DFT results

At the r2SCAN+U level, Mn<sub>5</sub>VO<sub>8</sub> (space group C2/m, #12) shows a volume per atom of 11.2 Å³/atom. According to r2SCAN meta-GGA, CsK<sub>2</sub>As<sub>7</sub> (space group P-1, #2) has a volume per atom of 34.5 Å³/atom. According to r2SCAN meta-GGA, Lu3O4Cl (space group Cmcm) has a volume per atom of 14.4 Å³/atom. At the r2SCAN+D4 level, CH3NCl5 (space group P-3) shows a volume per atom of 19.1 Å³/atom. According to DFT (PBE), BaMg<sub>2</sub>Al<sub>2</sub>N<sub>4</sub> (space group P4/m, #83) has a volume per atom of 13.1 Å³/atom. At the rev-vdW-DF2 level, H<sub>3</sub>Cl<sub>3</sub>O<sub>2</sub> (space group Cm, #8) shows a volume per atom of 20.0 Å³/atom. According to r2SCAN meta-GGA, HoIn (space group Pm-3m, #221) has a volume per atom of 25.8 Å³/atom. When it is measured, the volume is 26.88 Å³/atom (diffraction). At the r2SCAN meta-GGA level, NaSnN (space group P6<sub>3</sub>mc, #186) shows a volume per atom of 17.6 Å³/atom. When NaSnN (P63mc) is measured, the volume is 17.44 Å³/atom (220 K, diffraction).